When Cs4CaF6 in R-3c is calculated with HSE06, the calculated VBM–CBM gap is 7.5 eV.

When orthorhombic Ga$_5$Sn$_2$As$_7$I$_2$ in Imm2, no. 44 is calculated with r2SCAN+rVV10, the electron density-of-states effective mass is 0.12 m0, the electron effective mass in the lightest direction is 0.10 m0, the m*$_e$ along the heaviest axis is 0.15 m0, the splitting between the lowest and next conduction bands at the conduction band minimum is 0.52 eV, the m*$_{DOS}$,h is 0.93 m0 and the lowest hole effective mass in any crystal direction is 0.25 m0.

We ran HSE06 on MgBeS2 in I-42d and found that its calculated lowest direct bandgap is 4.18 eV.

We ran PBEsol on YMgTl2 in Fm-3m and found that its ω$_{log}$ is 5.3 meV, its London penetration depth λ$_L$ in the clean limit is 42 nm, its coherence length ξ of the defect-free superconductor is 244 nm, its spread of SC gap Δ(k) over the FS is 32 % and its λ × mean-squared phonon energy is 66 meV².

When trigonal TaO$_2$F in P3$_1$21, no. 152 is calculated with r2SCAN, the static ε$_r$ is 23. Measurements on TaO2F (alloy, Pm-3m) find a static permittivity of 60 (film, impedance analyser).

When LaYFe4B4 in P4/mmm is calculated with r2SCAN, the theoretical density is 6.38 g/cm^3, the decomposition energy (negative if stable) is 65 meV atom⁻¹, the crystal binding energy relative to isolated atoms is 5.43 eV per atom and the DOS at E$_F$ is 0.45 per eV per atom.

When hexagonal ordered Ba$_{0.5}$Sr$_{0.5}$As in P6$_3$/mmc, no. 194 is calculated with r2SCAN+rVV10, the calculated Kane parameter E$_p$ for the transition across the lowest direct bandgap is 0.86 eV and the calculated offset of the absorption edge above E$_g$ is 0.31 eV.

When hexagonal Rb$_3$As in P6$_3$/mmc, no. 194 is calculated with r2SCAN, the volume is 43 A^3/atom.

We ran PBEsol on ThCr2Si2-type BaRu$_2$As$_2$ and found that its electrical resistivity at 300 K is 26 uOhm cm. In the lab, it shows a resistivity of 170 μΩ cm (polycrystal, 310 K, DC four-probe).

We ran HSE06 on trigonal Li$_2$MgS$_2$ in P$\bar{3}$m1, no. 164 and found that its ΔH$_f$ is -1.5 eV per atom.

We ran PBEsol on YPd2Cd in Fm-3m and found that its theoretical density is 9.28 g/cm^3 and its DOS at E$_F$ is 0.51 per eV per atom.

When HfMoSi in P-62m is calculated with r2SCAN, the hyperbolic window width ΔE is 0.00 eV, the C* is 2, the L* colour parameter is 75, the CIELAB a* is 0.00, the b* component in CIE L*a*b* color space is 2 and the smallest eigenvalue of the plasma frequency tensor is 2.14 eV.

We ran r2SCAN, from the optical spectrum on CaMgGa in P-62m and found that its conduction-electron plasma energy is 4.12 eV.

When orthorhombic KCuAl$_2$Te$_4$ in Ama2, no. 40 is calculated with HSE06, the calculated lowest direct bandgap is 1.58 eV.

When Lu2ZrS in R-3m is calculated with r2SCAN, the ΔH$_f$ is -1.0 eV per atom.

We ran r2SCAN on hexagonal TlEr$_2$In$_3$O$_9$ in P6$_3$cm, no. 185 and found that its theoretical density is 8.23 g/cm^3 and its decomposition energy (negative if stable) is 47 meV atom⁻¹.